First-principles data

| Compound | Space group | Method | Remark | Result | lab value |
|---|---|---|---|---|---|
| Sr2IrPtSn2 | Pmc21 | r2SCAN | - | formation energy per atom -0.74 eV/atom | - |
| HgCr2O4 | Fd-3m | r2SCAN | - | formation energy per atom -1.84 eV/atom | - |
| ScNi2B2 | Cmmm | r2SCAN | - | crystallographic density D_x 5.83 g/cm³; energy relative to competing phases 360 meV per atom; cohesive energy 5.41 eV/atom; N(E_F) 0.50 per eV per atom | - |
| orthorhombic NaEu2InSe4 | Cmmm | r2SCAN+rVV10 | - | volume per atom 26.7 Å³/atom | - |
| LuCoSi | Pnma | r2SCAN | - | volume per atom 15.7 Å³/atom | - |
| beta-CsCoO2 | - | r2SCAN+U | - | formation energy per atom -1.41 eV/atom | - |
| tetragonal Rb2FeAuCl6 | I4/mmm | r2SCAN+U+rVV10 | - | crystallographic density D_x 4.06 g/cm³ | - |
| cubic Y4NiGa12 | Im-3m | PBE | - | volume per atom 18.7 Å³/atom | - |
| half-Heusler MnAuSn | - | r2SCAN | - | maximum local moment m_max 4.25 Bohr magnetons; saturation magnetization 0.77 T; abs(P(E_F)) 25 %; E(lowest non-FM order) − E(FM) 114 meV per magnetic atom | ordered moment = 3.8 μB (for Mn), saturation moment per atom = 1.267 μB (saturation magnetisation) |
| ZnNi(CN)2 | P3m1 | r2SCAN | - | volume per atom 11.5 Å³/atom | - |
| monoclinic RbNaCrO4 | Cc | r2SCAN | - | net magnetic moment μ 0.00 μB per atom | - |
| CuScP2Se6 | P-31c | r2SCAN+rVV10 | - | crystallographic density D_x 4.61 g/cm³; energy relative to competing phases 7 meV per atom; cohesive energy 3.76 eV/atom | - |
| rhombohedral LiMoN2 | R3m | r2SCAN | - | formation energy per atom -0.62 eV/atom | LiMoN2 (R3): formation enthalpy = -390 kJ/mol, or -1 eV/atom (high-temperature calorimetry) |
| trirutile LiCoFeF6 | - | r2SCAN+U | the magnetic order is undecided | net magnetic moment μ 0.00 μB per atom | - |
| orthorhombic Co(OH)2 (cobalt dihydroxide) | P2_12_12_1 | r2SCAN | - | maximal altermagnetic spin-splitting energy 0.03 eV; mean altermagnetic spin-splitting energy ⟨ΔE⟩ 0.007 eV; energy of the lowest non-altermagnetic order relative to the lowest altermagnetic order 9.6 meV per magnetic atom | - |
| NaAgCl2 | R-3m | r2SCAN | - | net magnetic moment μ 0.00 μB per atom | - |